crystal & space group & case & theory & result \\
\hline
PbDyBi$_{3}$Si$_{3}$O$_{13}$ & P6$_{3}$ & pH: 7 & a Pourbaix diagram (r2SCAN, with tabulated energies of ions and oxides) & Pourbaix decomposition energy at pH 7 and 1.23 V 0.03 eV atom⁻¹; fraction of non-O, non-H atoms dissolved or released as gas at pH 7 and 1.23 V 22 %; volume of O-bearing solid corrosion products normalized to the volume of material consumed (pH 7, 1.23 V) 0.9 \\
IrV$_{3}$O$_{8}$ & Pmmm & - & r2SCAN+U & atomic volume 10 Å³ per atom \\
Ba$_{3}$BiN & R-3m & temperature: 300 & r2SCAN+rVV10 & maximum directional lattice thermal conductivity at 300 K from the Boltzmann transport equation with r2SCAN 0.85 W/m·K; isotopically pure average lattice thermal conductivity at 300 K (r2SCAN, BTE) 0.57 W/m·K; fractional four-phonon contribution to the inverse lifetime of heat-carrying phonons at 300 K from Boltzmann transport theory at the r2SCAN level 22.8 %; phonon mean free path at 50% cumulative lattice thermal conductivity at 300 K (BTE, r2SCAN) 1.9 nm; κ$_{L}$ along a at 300 K (BTE, r2SCAN) 0.44 W/m·K; b-axis lattice thermal conductivity at 300 K from the Boltzmann transport equation with r2SCAN 0.44 W/m·K \\
calcium orthostannate (Ca$_{2}$SnO$_{4}$) & Pbca & temperature: 300 & HSE06 hybrid DFT & c-axis lattice thermal conductivity at 300 K from the Boltzmann transport equation with HSE06 5.91 W/m·K \\
platinum(IV) oxide (PtO$_{2}$) & Cmce & - & HSE06 hybrid DFT & theoretical min. direct gap 3.42 eV \\
CsZn2As2 & I4/mmm, #139 & (114) slab & r2SCAN meta-GGA & electron work function 3.7 eV \\
Ag$_{2}$Br & Cmcm & - & r2SCAN meta-GGA & minimum ħω_p over polarizations 0.89 eV; median-to-maximum ratio of the plasma frequencies along the three principal axes 0.24; α$_{sol}$ (flat surface) 67 %; visible light transmittance of a film 10 nm thick 60 %; plasmonic figure of merit −ε′/ε″ at 633 nm 0.00; reflectance R at λ = 633 nm 27 % \\
PtAuInBi & P2$_{1}$/m & - & r2SCAN meta-GGA & crystallographic density D$_{x}$ 13.06 g/cc; energy relative to competing phases 16 meV per atom; E$_{coh}$ 3.77 eV atom⁻¹; density of states at the Fermi energy 0.36 per eV per atom \\
AgAl$_{2}$Si$_{2}$As$_{5}$ & P2$_{1}$ & temperature: 300, grain: 50 & r2SCAN meta-GGA & maximum directional lattice thermal conductivity at 300 K from the Boltzmann transport equation with r2SCAN 10.14 W/m·K; isotopically pure average lattice thermal conductivity at 300 K (r2SCAN, BTE) 8.49 W/m·K; fractional four-phonon contribution to the inverse lifetime of heat-carrying phonons at 300 K from Boltzmann transport theory at the r2SCAN level 10.3 %; phonon mean free path at 50% cumulative lattice thermal conductivity at 300 K (BTE, r2SCAN) 300.1 nm; κ$_{L}$ along a at 300 K (BTE, r2SCAN) 7.46 W/m·K; b-axis lattice thermal conductivity at 300 K from the Boltzmann transport equation with r2SCAN 10.14 W/m·K \\
thallium bismuth selenide (TlBiSe$_{2}$) & R-3m & (10-14) slab & r2SCAN+rVV10 & specific surface energy 0.4 J/m^2 \\
SnGe$_{2}$O$_{6}$ & C2/c & - & r2SCAN meta-GGA & total magnetic moment per atom 0.0 μB per atom \\
Mn$_{2}$NiBe & P4/nmm & - & r2SCAN, quasi-harmonic to first order & direction-averaged linear expansion coefficient α$_{L}$(300 K) computed with the r2SCAN functional 12.4 ppm/K; r2SCAN average linear TEC in the range 300–1000 K 13.0 ppm/K; thermodynamic Gruneisen parameter γ$_{th}$ at T = 300 K from the r2SCAN meta-GGA 1.10; (∂P/∂T)_V at 300 K (r2SCAN) 3.50 MPa/K \\
V$_{2}$WO$_{6}$ & Pbcn & - & r2SCAN+U & theoretical min. direct gap 0.31 eV; theoretical electronic band gap E$_{g}$ with SOC included 0.30 eV \\
Li$_{5}$Cu$_{3}$Ti$_{4}$O$_{12}$ & C2/m & - & r2SCAN+U & total magnetic moment per atom 0.0 μB per atom \\
Cu$_{8}$ZnCoTa$_{6}$O$_{24}$ & P1 & - & r2SCAN+U & total magnetic moment per atom 0.0 μB per atom \\
SrGe$_{3}$Si$_{4}$ & R-3m & - & Meep, on r2SCAN & wire-grid polarisation extinction ratio for 365 nm light 51.8 dB; wire-grid polarizer transmittance at 365 nm 55 % \\